Computed values

Crystal	Space group	Case	Method	Result	measured
BaCuPS4	I-4	-	PBEsol	bulk modulus 36 GPa	-
Ge5Si7C4	Pm	-1% uniaxial strain along [001]	optPBE-vdW	density of states within about 0.4 eV of the Fermi level 0.060 states/eV per atom	-
HfZrGe2O8	Cm	-	r2SCAN	electron effective mass 0.53 electron masses	-
PtTi	P213	-	r2SCAN+rVV10	volume 16.0 Å³ per atom	PtTi (Pm-3m): volume 16.26 Å³/atom (diffraction)
NbVF6	I4/mmm	+2% biaxial strain in the (110) plane	BEEF-vdW	density of states within about 0.4 eV of the Fermi level 0.515 states/eV per atom; largest spin moment on one atom 2.449 μB	-
Sr2Pt4Ga3Al	P-4m2	+2% uniaxial strain along [001]	PET-MAD-S 1.6 (machine-learned potential)	energy relative to the unstrained cell 0.702 meV/atom; uniaxial stress, positive in tension 0.559 GPa	-
Pb4Sn3S6Se	Cm	at 2 GPa	PBEsol	lattice constant a 13.61 Å; lattice constant b 4.101 Å; lattice constant c 12.30 Å; density 7.080 g/cm³; mean distance to the nearest neighbour 2.863 Å; shortest distance from Sn to its first shell of neighbours 2.791 Å	-
Pt4GeS5	R-3m	-	r2SCAN	volume 16.2 Å³ per atom	-
UGeSe	I4/mmm	+0.5% uniaxial strain along [001]	mBEEF	calculated band gap 0.00 eV	-
MgZnGa2Al2O8	Imm2	-1% biaxial strain in the (001) plane	PBEsol	onset of strong absorption (10 per μm) 4.661 eV; reflectance at 589 nm 10.29 %; refractive index at 589 nm 1.944; extinction coefficient at 589 nm 0.000; refractive index at 193 nm 2.106; extinction coefficient at 193 nm 0.351	-
HfZr7	Immm	+2.4% biaxial strain in the (100) plane, other dimensions held	SCAN+rVV10	density of states within about 0.2 eV of the Fermi level 1.046 states/eV per atom	-
SrLa2PbO6	R-3	-	r2SCAN	volume 16.7 Å³ per atom	-
CaHfN2	I41/amd	-	HSE12s	electron effective mass 0.22 electron masses	-
Fe3Sn	P63/mmc	-	r2SCAN	magnetic moment 1.99 μB per atom	saturation moment per atom 1.7 μB (single crystal, 2 K, SQUID magnetometry)
C20H14N2S6	P21/c	at 1.5 GPa	HSE06+D3(BJ)	calculated smallest direct gap 1.473 eV	-
AcInOS2	P4/nmm	-	HSE06	calculated smallest direct gap 2.548 eV; hole mass (harmonic mean over directions) 0.665 m_e	-
La5Ag4Cd	P4/mmm	-	v2-sregTM	density of states within about 0.2 eV of the Fermi level 1.208 states/eV per atom	-
SrMg2Sb2O8	R-3	-	HSE06	calculated band gap 3.74 eV	-
Hf3Ni3Ge2Si	P-62m	+3.6% biaxial strain in the (10-10) plane	vdW-DF-cx	density of states within about 0.2 eV of the Fermi level 0.513 states/eV per atom	-
SrCrO4	Pnma	-	PET-OMAD-S (machine-learned potential)	highest zone-centre vibration of the computed cell 997.4 cm⁻¹	-
CaB2F8	P-3m1	-	HSE06	calculated band gap 10.44 eV	-
Zr3Pd5	P4/mmm	+2.25% uniaxial strain along [110]	r2SCAN	lattice constant a 3.496 Å; lattice constant c 11.64 Å; density 9.406 g/cm³; mean distance to the nearest neighbour 2.780 Å; shortest distance from Pd to its first shell of neighbours 2.744 Å; longest distance from Pd to its first shell of neighbours 2.989 Å	-
lanthanum hexaboride	Pm-3m	-	PBEsol	volume 10.1 Å³ per atom	volume 10.26 Å³/atom (diffraction)
Sn4HgSe5	I4/m	-	r2SCAN	density of states within about 0.2 eV of the Fermi level 0.284 states/eV per atom	-
YNb2Al4	I4/mmm	-	PBEsol	bulk modulus 119 GPa	-
NaMgSb	P4/nmm	-	PBEsol	volume 27.0 Å³ per atom	volume 27.57 Å³/atom (diffraction)
Ba2ScTaO6	P4/mmm	-0.5% uniaxial strain along [001]	PET-OMat-S (machine-learned potential)	volume 14.4 Å³ per atom	-
Y2Al3Si2	C2/m	-2.4% biaxial strain in the (100) plane	r2SCAN	volume 18.3 Å³ per atom	unstrained Y2Al3Si2 (C2/m): volume 19.11 Å³/atom (293 K, diffraction)
YSeCl	Pmmn	-	r2SCAN+D3(BJ)	formation energy -2.42 eV per atom	-
IrNi3Ge2Si2	Pm	-1.2% uniaxial strain along [001]	r2SCAN	lattice constant a 5.280 Å; lattice constant b 3.437 Å; lattice constant c 5.821 Å; density 8.956 g/cm³; mean distance to the nearest neighbour 2.330 Å; shortest distance from Ni to its first shell of neighbours 2.266 Å	-
Pt4MgGa5	Cm	-1% uniaxial strain along [001]	HSE06	calculated band gap 0.00 eV	-
ZrTi2C3	Immm	+3.6% shear strain between [100] and [001]	LDA	calculated band gap 0.00 eV	-